{"compound": "Ba₂C₃", "space_group": "C2/m", "method": "r²SCAN+rVV10", "bulk modulus B [GPa]": 55}
{"compound": "ZrRhSn", "space_group": "F4̄3m", "method": "linear response in r²SCAN", "electron-phonon coupling constant": 1.13}
{"compound": "Sr3Hf2S7", "space_group": "Cmc21", "system": "no spin", "method": "r²SCAN+rVV10", "enthalpy of formation [eV per atom]": -2.1}
{"compound": "TaSe₂", "space_group": "C2/m", "method": "r²SCAN, from the optical spectrum", "Drude plasma energy ħω_p [eV]": 2.80, "lab value": "TaSe2 (P63/mmc): plasma energy = 0.746 eV (single crystal, along c, polarised reflectivity)"}